First-principles data

CoCuSn4, thin (11-20)-oriented layer, about 9 Å thick ({110} on the underlying cubic axes), with In for the outermost Sn by DFT (r2SCAN) => density of electronic states g(E) within roughly 0.2 eV on either side of the Fermi level 0.555 states/eV per atom
BeP2 [P41212], (001) surface, 8.5 Å film by HSEsol => calculated bandgap 1.95 eV
LaVO4 [P21/c], Y substituting for La, 1 in 4 by hybrid DFT (HSE06) => calculated widest band gap in the vicinity of the Fermi level 5.062 eV, calculated E_gap (HOMO-LUMO) 5.062 eV [experiment: undoped LaVO4 (monoclinic monazite, P21/c): band gap 3.5 eV (powder)]
Ba2AlNbO6 [P4/mmm], neutral H interstitial, 30-atom cell by PBEsol+DMFT => largest long-lived d-shell local moment in the paramagnetic state 0.119 μ_B, largest equal-time local magnetic moment of any d shell 1.410 μ_B
HfTa3C4 [Cmmm, No. 65], neutral vacancy on the C sublattice (next to 1 Hf and 5 Ta), 32-atom cell, from the pure elements by optB88-vdW (remark: doubtful: it includes the strain energy of another functional's geometry) => defect formation energy 0.89 eV
MgZrPtPd [F-43m], (110) surface, 11.4 Å film by DFT (r2SCAN) => surface formation energy 1.42 J/m^2
InAl2P3 [Cc], (010) surface, 17.8 Å film by DFT (r2SCAN) => ionization energy 5.75 eV
ordered Ga0.8Al0.2Sb [I-4m2, No. 119] by DFT (r2SCAN) => hole effective mass (harmonic mean over directions) 0.089 m_0